rutile ZnF2 [P42/mnm], +2.25% shear strain between [001] and [100] by DFT-PBE -> lowest optical phonon at the zone centre (negative if imaginary) 71.13 cm⁻¹, mean electronic relative permittivity 2.567, long-wavelength refractive index (mean over directions) 1.602; vs experimental value: unstrained ZnF2 (rutile, P42/mnm): refractive index = 1.497 (single crystal)
MoSTe [R3m] by PBE+D3(BJ) -> computed band gap 0.36 eV
W₃Nb₂C₂N₃ [P6̄m2], -1% biaxial strain in the (0001) plane by DFT (r2SCAN) -> lattice constant a 2.903 Å, lattice constant c 14.38 Å, density 12.72 g/cm³, mean distance to the nearest neighbour 2.174 Å, shortest distance from N to its first shell of neighbours 2.172 Å, longest distance from N to its first shell of neighbours 2.231 Å
Au2Pb [Fd-3m], +1.6% biaxial strain in the (001) plane by DFT-PBEsol (remark: doubtful: the k-mesh, or the interpolation on it, may be too coarse; without LO-TO splitting) -> highest zone-center phonon 181 cm⁻¹
MgZnO2 [P3m1], +0.8% uniaxial strain along [0001] by DFT-PBE -> electron effective mass 0.26 electron masses
GaAgSr₂O₄ [P4/mmm] by DFT-PBE -> formation energy -1.96 eV per atom
PdNi₂Co [P3m1] by DFT-PBEsol -> Drude plasma energy (along c) 5.323 eV, resistivity times mean free path, ρλ (mean over directions) 6.191 10⁻¹⁶ Ω m², resistivity times mean free path, ρλ (in the basal plane) 5.466 10⁻¹⁶ Ω m², resistivity times mean free path, ρλ (along c) 8.421 10⁻¹⁶ Ω m²
In₂SbAsSe₃Te₃, ultrathin sheet by DFT-PBE -> computed smallest direct gap 0.752 eV
Ta₂NbTi₂C₅ [Imm2] by DFT-PBEsol (remark: doubtful: it includes the strain energy of another functional's geometry) -> formation energy -0.80 eV per atom
W₃Ti₂NbN₆ [P3m1] by PET-OMAD-S (machine-learned potential) (remark: without LO-TO splitting) -> highest zone-center phonon 595 cm⁻¹
CsLaSn2S6 [P4/mmm] by DFT-PBEsol -> density of states within about 0.2 eV of the Fermi level 0.173 states/eV per atom
MgPbSe2 [P3m1] by DFT (LDA) -> lowest optical phonon at the zone centre (negative if imaginary) 16.01 cm⁻¹, mean electronic relative permittivity 7.194
Zn₅MgO₆ [C222], -1.5% uniaxial strain along [001] by DFT-PBEsol -> computed band gap 0.98 eV
sodium bismuth disulfide (NaBiS₂) [I4₁/amd], +1% biaxial strain in the (001) plane by DFT-PBEsol -> volume 23.3 Å³ per atom
NiFeErSi₂ [I4̄m2] by MACE-MPA-0 (machine-learned potential) (remark: without LO-TO splitting) -> highest zone-center phonon 365 cm⁻¹
NbMo [Cmmm] by DFT (r2SCAN) -> transverse speed of sound in a polycrystal 2.734 km/s, elastic Debye temperature 358.8 K; vs experimental value: Nb0.5Mo0.5 (alloy, bcc, Im-3m): Debye temperature = 380 K (calorimetric)
Al₂GaBAs₄ [Pmm2] by MACE-MPA-0 (machine-learned potential) (remark: without LO-TO splitting) -> highest zone-center phonon 417 cm⁻¹
Ag₃Ca₃SbPAs [P6̄], +1% biaxial strain in the (0001) plane, other dimensions held by DFT-PBEsol -> energy relative to the unstrained cell 1.897 meV/atom, mean in-plane stress, positive in tension 1.474 GPa
Ge₅Si [Imm2], -0.75% biaxial strain in the (001) plane by DFT (r2SCAN) -> volume 22.1 Å³ per atom
In₂SeS, ultrathin sheet by DFT (LDA) (remark: doubtful) -> ionization energy 6.47 eV
CuCrTiS4 [Imma], -0.5% biaxial strain in the (100) plane by DFT (r2SCAN) -> volume 17.4 Å³ per atom
Ge₄SSe₂Te [Pm], -1.5% uniaxial strain along [010] by B3PW91 -> computed band gap 1.43 eV
Pb₂CoMnY₂ [P4̄m2] by WC -> magnetic moment 0.73 μB per atom
PtPdNi2Ge4 [Pm], -1.2% uniaxial strain along [010] by DFT-PBEsol -> longest distance from Pt to its first shell of neighbours 2.909 Å, mean transverse strain 0.483 %
AgPtMo₂ [Pmm2], -3.6% uniaxial strain along [010] by vdW-DF-cx -> density of states within about 0.2 eV of the Fermi level 0.543 states/eV per atom
wurtzite indium monoantimonide [P6₃mc] by MACE-MPA-0+D3(BJ) (machine-learned potential) -> volume 34.7 Å³ per atom; vs experimental value: InSb (F-43m): volume = 33.85 Å³/atom (diffraction)
Zn₂AsI [P3m1] by PET-OMat-S (machine-learned potential) -> lowest optical phonon at the zone centre (negative if imaginary) 47.39 cm⁻¹
Ga₂In₂SeTe₃ [Fmm2] by PW91 (remark: doubtful: it includes the strain energy of another functional's geometry) -> formation energy -0.33 eV per atom
rutile HfO2 [P42/mnm] by DFT (LDA) (remark: doubtful) -> static dielectric constant 25.1; vs experimental value: HfO2 (phase not stated): static permittivity = 21 (approximate value)
CuMgO₂ [P4mm] by DFT (LDA) (remark: doubtful) -> density of states within about 0.4 eV of the Fermi level 0.229 states/eV per atom
TiHfCs₂Br₆ [P3̄m1] by RPBE -> density of states within about 0.2 eV of the Fermi level 0.155 states/eV per atom, spin polarisation near the Fermi level 7.78 %, largest spin moment on one atom 1.664 μB
InGaN2 [P3m1], +1.5% biaxial strain in the (0001) plane by DFT (r2SCAN) -> volume 13.8 Å³ per atom